Simulation summary

We ran r²SCAN on S1 Se1 Tl1 Y1 in P-6m2, #187 ([0001] axis strained uniaxially by -3.6%) and found that its elastic strain energy is 7.595 meV per atom and its uniaxial stress (+ tensile, − compressive) is -2.401 GPa.
When Pt1 Rh1 in P4/mmm, #123 is calculated with LDA (remark: without LO-TO splitting), the highest phonon wavenumber at q = 0 (without LO–TO splitting) is 226 cm⁻¹.
We ran HISS+SOC on Bi1 I6 In1 Rb2 in R-3, #148 (ε_biax = -3.6% in the (11-20) plane) (remark: doubtful: the gap is so narrow that the bands may be crossed or inverted) and found that its computed VBM–CBM gap is 0.08 eV.
We ran SG4 on Al4 As3 Ga1 N2 in I-4m2, #119 and found that its E_f is -0.43 eV per atom.
When ordered Sc4ZrZn0.5Hg0.5 in I4/mmm, #139 is calculated with r²SCAN, the D_calc is 4.848 g/cm³, the nearest-neighbor distance averaged over all atoms is 3.079 Å, the lattice constant a is 4.591 Å, the unit-cell edge length c is 26.26 Å, the Zn–neighbour distance averaged over the 8 closest atoms is 2.960 Å and the Hg–neighbour distance averaged over the 8 closest atoms is 2.960 Å.
We ran SG4 on face-centered cubic Pd and found that its computed VBM–CBM gap is 0.00 eV. As measured, it has a band gap of 0 eV (a metal, no gap).
When S1 Ti1 in P6_3/mmc, #194 (ε_biax = -1.6% in the (10-10) plane) is calculated with HSE06, the volume per atom is 14.2 Å3/atom. Experimentally, unstrained S1 Ti1 (P63/mmc) has a volume of 15.18 Å³/atom (diffraction).
We ran r²SCAN on Sc2SnSe4 in C2/m and found that its computed lowest direct bandgap is 1.032 eV.
When 4H-Ge is calculated with PET-MAD-S 1.6 (machine-learned potential), the volume per atom is 23.0 Å3/atom. Experiment gives Ge (Fd-3m) a volume of 22.64 Å³/atom (298 K, diffraction).
We ran PBEsol on Ba2 F1 O3 Sc1 in P4/nmm, #129 and found that its mean long-wavelength refractive index is 1.986 and its double refraction (ne − no) is -0.057.
We ran PBEsol on Hg6 S1 Te5 in C222, #21 (in the unit cell of Cd6STe5) and found that its computed VBM–CBM gap is 0.00 eV.
We ran PBEsol on Ag1 Cs1 Te1 in P6_3/mmc, #194 and found that its volume per atom is 36.1 Å3/atom.